Calculated properties

rVV10 run on HfSnS₂Se₂ (space group #8) finished: cell volume per atom = 25.3 A^3/atom
TASK run on RbAlS₂ (space group #71) finished: energy at which optical absorption first reaches 10 per micrometre = 6.633 eV, reflectance at 589 nm = 7.545 %, RI at 589 nm = 1.757, extinction coefficient at 589 nm = 0.000, RI at 193 nm = 2.289, extinction coefficient at 193 nm = 0.148
DFT (PBEsol) run on pseudobrookite-type Sc₂TiO₅, biaxially strained by +2.4% in the (001) plane, cell otherwise fixed (remark: doubtful) finished: me* = 3.75 m0
DFT-LDA run on ScRh₄Al₃ (space group #166) finished: DOS near EF (about ±0.2 eV) = 0.277 states/eV per atom
HSE06 hybrid DFT run on LaInS₂ (space group #166) finished: unit-cell edge length a = 4.245 angstrom, unit cell dimension c = 22.33 angstrom, crystal density = 4.542 g/cm^3, mean NN distance = 2.992 angstrom, minimum first-shell distance around S = 2.895 angstrom, maximum distance from S to its first-shell neighbors = 3.281 angstrom
r2SCAN meta-GGA run on PbCu₂SiTe₄ (space group #23) finished: energy at which optical absorption first reaches 10 per micrometre = 1.562 eV, reflectance at 589 nm = 44.16 %, RI at 589 nm = 4.263, extinction coefficient at 589 nm = 1.685, RI at 193 nm = 1.300, extinction coefficient at 193 nm = 1.951
DFT (PBEsol) run on In₅Ga₃P₄As₄ (space group #8), biaxially strained by +1.5% in the (010) plane, cell otherwise fixed finished: energy relative to the unstrained structure = 5.148 meV/atom, mean biaxial stress (tension positive) = 2.196 GPa
HSE06 hybrid DFT run on BaCdMnZn2As2O2 (space group I4mm), on the lattice of BaSrMnZn2As2O2 (remark: doubtful: the k-mesh, or the interpolation on it, may be too coarse) finished: magnetic moment per atom = 0.54 Bohr magnetons per atom
HSE06 hybrid DFT run on MnGa₂Se₄ (space group #82), 90° spin spiral finished: computed band gap = 2.54 eV [expt.: MnGa2Se4 (I-4): optical gap 2.5 eV (at 298 K, from a Tauc plot of absorption, on a single crystal)]
DFT (PBEsol) run on Mn₂Ga₃ (space group #164) finished: lowest zone-center optical phonon frequency (negative if imaginary) = 89.86 1/cm
PET-OMat-S (machine-learned potential) run on Ti₂Cu₂GeSiSb₂ (space group #115), fixed Zr₂Cu₂GeSiSb₂ cell finished: C44 = 28.80 GPa, Hill-averaged Poisson ratio = 0.313, longitudinal sound velocity vl (polycrystalline) = 3.982 km/s, transverse wave speed cT in a polycrystalline solid = 2.076 km/s, ΘD (elastic) = 261.0 K
DFT (PBEsol) run on ZnAl₄Sb₄Te (space group #160) finished: enthalpy of formation = -0.16 eV per atom
PET-OMat-S (machine-learned potential) run on V₂Co (space group #164) finished: lowest zone-center optical phonon frequency (negative if imaginary) = 149.7 1/cm
DFT-LDA run on Mn2C (space group I4/mcm) finished: DOS near EF (about ±0.2 eV) = 1.235 states/eV per atom, spin polarisation near the Fermi level = 4.16 %, highest spin moment of any atom = 0.429 μB
DFT (PBEsol) run on Hf₃MoN₃ (space group #160), at 6 GPa finished: cell volume per atom = 12.1 A^3/atom
DFT (PBEsol) run on ordered Hf₀.₅Ti₀.₅Au (space group #12), +3.6% axial strain in the [100] direction finished: DOS near EF (about ±0.2 eV) = 0.773 states/eV per atom, spin polarisation near the Fermi level = 23.99 %, highest spin moment of any atom = 0.930 μB, energy relative to the unstrained structure = 4.032 meV/atom, uniaxial stress (tension positive) = 1.822 GPa